DFT results

## rhombohedral Ca2CdO6S in R-3, #148
r2SCAN meta-GGA results
static k value: 16.3

## monoclinic Rb2BaSn2Te4 (rubidium barium tin telluride) in C2/m, #12, in the Cs2BaSn2Te4 lattice
DD-RSH-CAM results
computed band gap: 1.27 eV

## TiPtHg in P4/nmm
optB86b-vdW results
D(E) averaged from about 0.2 eV below to about 0.2 eV above EF: 0.918 states/eV per atom

## hexagonal BaPdO3 (barium palladium oxide) in P63mc, #186
DFT (PBEsol) results
min. optical phonon freq. at Γ (imag. as negative): 82.29 1/cm
average high-frequency dielectric constant: 5.710
direction-averaged n(0): 2.390
birefringence (ne − no): 0.656

## tetragonal LaO4V in I41/amd, #141, under 4.5 GPa pressure
r2SCAN meta-GGA results
volume change: -3.558 %

## orthorhombic W-Nb-Fe compound WNbFe in Imma, #74
HISS results
remark: without LO-TO splitting
highest-frequency Γ mode without LO–TO splitting: 401 1/cm

## hexagonal BrF2Rb in P63/mmc, #194, (0001) biaxial strain, ε = -2%
MGGAC results
computed band gap: 4.03 eV

## AlB2-type ScZn2, (0001) biaxial strain, ε = -2%
OFR2 results
atomic volume: 16.4 Å3/atom

## orthorhombic Ag-Cu-Sn compound AgCuSn in Imm2, #44
PET-OMat-S (machine-learned potential) results
min. optical phonon freq. at Γ (imag. as negative): 74.35 1/cm

## open-framework Si (Si24), (010) biaxial strain, ε = +1%
HSE06 hybrid DFT results
atomic volume: 22.0 Å3/atom
measured: unstrained Si (Fd-3m): volume 20.02 Å³/atom (diffraction)

## Hf2MoPt in Fm-3m
v2-sregTM results
computed band gap: 0.00 eV

## rhombohedral Al2In3P2Sb3 in R3m, #160, under uniaxial strain of +3% in the [1-100] direction
HSE06 hybrid DFT results
atomic volume: 29.2 Å3/atom

## monoclinic Y-Sc-Al-Pb compound YSc3Al4Pb4 in Cm, #8, in the YSc3Al4Ge4 lattice
HSE06 hybrid DFT results
D(E) averaged from about 0.4 eV below to about 0.4 eV above EF: 0.276 states/eV per atom

## Zr2SiGeO8 in I-4m2
HSE06 hybrid DFT results
ρ: 5.033 g/cc
mean nearest-neighbor separation: 1.756 Å
a-axis lattice constant: 6.664 Å
c-axis length: 6.108 Å
average of the 8 shortest interatomic distances from the Zr site: 2.207 Å

## La2Ir3Ga in R-3m
r2SCAN meta-GGA results
D(E) averaged from about 0.2 eV below to about 0.2 eV above EF: 0.458 states/eV per atom
intraband plasma frequency ωp (isotropic average): 3.614 eV
in-plane Drude plasma frequency: 3.678 eV
free-carrier plasma energy in the c direction: 3.482 eV
directionally averaged resistivity–mean free path product: 20.94 10⁻¹⁶ Ω m²
ρλ figure of merit for basal-plane transport: 19.92 10⁻¹⁶ Ω m²

## Pd3PtSi8 in Pm-3m
SevenNet-0 (machine-learned potential) results
min. optical phonon freq. at Γ (imag. as negative): 56.34 1/cm

## TaNbPt2S6Se2 in Cm, -4.5% biaxial strain in the (001) plane
DFT (PBEsol) results
D(E) averaged from about 0.4 eV below to about 0.4 eV above EF: 0.393 states/eV per atom

## rhombohedral La-Mg-Ga compound La4Mg3Ga in R-3m, #166
HSE06 hybrid DFT results
computed band gap: 0.00 eV

## ilmenite-type LiNbO3 in R-3, +1% biaxial strain in the (0001) plane, other dimensions held
HSE06+BSE results
ground-state direct-exciton binding energy: 1.016 eV
lowest bright exciton energy: 4.478 eV
real part of the complex refractive index at 589 nm with excitonic effects: 2.215
measured: unstrained LiNbO3 (trigonal, R3c): refractive index 2.286 (at 633 nm)

## trigonal Ir-Pt-Ni compound IrPt5Ni3 in P31m, #157
DFT-LDA results
remark: doubtful: the smearing may have much effect on the result
net magnetization: 0.26 μB per atom

## Y2RuCo3 in R-3m, on the lattice of Sc2RuCo3
PBEsol+SOC results
net magnetization: 0.25 μB per atom

## rhombohedral BrHOTh in R-3m, #166, in the ThOHCl lattice
HSE06+D3(BJ) results
computed band gap: 4.25 eV

## Cd3Hg2S4Te in Imm2
r2SCAN meta-GGA results
longest Hg–X distance (X = first-shell neighbor): 2.795 Å

## trigonal CGeSi in P3m1, #156, under 3 GPa pressure
r2SCAN meta-GGA results
D(E) averaged from about 0.2 eV below to about 0.2 eV above EF: 0.174 states/eV per atom
intraband plasma frequency ωp (isotropic average): 4.268 eV
in-plane Drude plasma frequency: 4.529 eV
free-carrier plasma energy in the c direction: 3.690 eV
directionally averaged resistivity–mean free path product: 21.02 10⁻¹⁶ Ω m²
ρλ figure of merit for basal-plane transport: 19.45 10⁻¹⁶ Ω m²